{"formula": "Cs2FeCdGe6N6", "sg": "Fm-3m", "xc": "GGA-PBE", "computed band gap [eV]": 1.53}
{"formula": "orthorhombic ordered Hf0.25Zr0.75O2", "sg": "Pmm2, #25", "case": "shear strain of +2.25% between the [100] and [010] directions", "xc": "GGA-PBEsol", "computed band gap [eV]": 4.07}
{"formula": "monoclinic IrNi3Ge2Si2", "sg": "Pm, #6", "case": "(001) plane strained biaxially by +3%", "xc": "RPBE", "computed band gap [eV]": 0.00}
{"formula": "trigonal cobalt chloride (CoCl2)", "sg": "P-3m1, #164", "xc": "HSEsol", "computed band gap [eV]": 3.79, "lab value": "CoCl2 (R-3m): optical gap = 3.35 eV (single crystal, charge-transfer absorption edge)"}
{"formula": "monoclinic Pt2Fe3", "sg": "C2/m, #12", "case": "cell parameters taken from Mn2Fe3", "xc": "GGA-PBE", "computed band gap [eV]": 0.00}
{"formula": "monoclinic ordered In0.5Al1.5O3", "sg": "Cm, #8", "case": "(001) plane strained biaxially by +1%", "xc": "HSE06@PBE", "computed band gap [eV]": 4.74}
{"formula": "rhombohedral Rb2LiLuCl6", "sg": "R-3m, #166", "case": "cell parameters taken from Cs2LiLuCl6", "xc": "r²SCAN+rVV10", "computed band gap [eV]": 5.79}
{"formula": "marcasite-type ruthenium diantimonide", "case": "+2% (001) biaxial strain, out-of-plane dimension fixed", "xc": "LDA", "computed band gap [eV]": 0.00, "lab value": "unstrained RuSb2 (marcasite, Pnnm): band gap = 0.29 eV (single crystal, electrical resistivity)"}